DFT results

crystal & symmetry & method & remark & energy of formation [eV/atom] & experiment \\
\hline
RbNaTl2Si2 & P4mm & GGA-PBEsol & - & 0.18 & - \\
Cd3Ca & No. 221 & DFT-LDA & - & -0.26 & Cd3Ca (phase not stated): formation enthalpy -30 kcal/mol, or -0.325 eV/atom (298 K) \\
Nb2TaHfC4 & No. 65 & r²SCAN & - & -0.84 & - \\
Cu3TlO2 & No. 164 & GGA-PBEsol & doubtful: it relaxed to a cell whose proportions differ from the given one's by over 8% & -0.43 & - \\
Sn2YMg & No. 139 & GGA-PBEsol & - & -0.51 & - \\
NiNb & No. 63 & MACE-MPA-0 (machine-learned potential) & - & -0.17 & NiNb (phase not stated): formation enthalpy -0.234 eV/atom \\
MoW2TiS2Se6 & No. 25 & rVV10 & - & -0.69 & - \\
Al3NPAs & No. 44 & r²SCAN & - & -0.73 & - \\
Mg4Te3Se & No. 25 & GGA-PBEsol & - & -0.91 & - \\
IrSbTe & Pca21 & r²SCAN & - & -0.48 & - \\
FeMnSe2 & No. 115 & RPA@PBEsol & doubtful: it includes the strain energy of another functional's geometry & -0.31 & - \\
YBr3 (yttrium bromide) & No. 12 & r2SCAN+D3(BJ) & - & -2.37 & YBr3 (R-3): formation enthalpy -845.6 kJ/mol (298 K, solution calorimetry in 4 N HX) \\
Zn4AuAgZr6 & No. 139 & SevenNet-l3i5 (machine-learned potential) & doubtful: it relaxed to a cell whose proportions differ from the given one's by over 8% & -0.27 & - \\
GaTi4Si & No. 97 & GGA-PBEsol & - & -0.54 & - \\
Au3Rb2KCs3I3 & No. 8 & MS-B86bl & doubtful: it includes the strain energy of another functional's geometry & -0.88 & - \\
Sr2MgSb2 & No. 164 & PET-OMAD-S (machine-learned potential) & - & -0.71 & - \\
Ga6SbAs5 & No. 8 & AM05 & doubtful: it includes the strain energy of another functional's geometry & -0.17 & - \\
Li2SiO3 & Cmc21 & r²SCAN & - & -2.78 & formation enthalpy -1648.5 kJ/mol (298 K) \\
KTaO2 & P63/mmc & RPA@r2SCAN & - & -2.27 & - \\
Cu2Sr & No. 191 & DFT-LDA & - & -0.02 & - \\
CsMg4SbBi2 & No. 123 & r²SCAN & - & -0.55 & - \\
Ga2InP2As & No. 119 & r²SCAN & - & -0.43 & - \\
Sn3Pb5 & No. 160 & SevenNet-l3i5 (machine-learned potential) & - & 0.15 & - \\
Lu4Ba3O9 & No. 148 & r²SCAN & - & -3.49 & - \\
Ba2ScZrO6 & Fm-3m & MS-B86bl & doubtful: it includes the strain energy of another functional's geometry & -2.97 & - \\
Cd4SbAsI2 & No. 82 & r²SCAN & - & -0.42 & - \\
CsO4Br & F-43m & GGA-PBEsol & doubtful: two programs disagree under PBEsol & -0.50 & - \\
GaCoPdTi & No. 216 & r²SCAN & - & -0.57 & - \\
CuYSi & No. 189 & PET-OMat-S (machine-learned potential) & - & -0.61 & - \\
Hf2TaZr & No. 225 & DFT-LDA & - & 0.14 & - \\
ZrRb2Cl4Br2 & No. 87 & DFT-LDA & - & -2.09 & - \\
Mg2HgZn2S5 & R3m & r²SCAN & - & -1.08 & - \\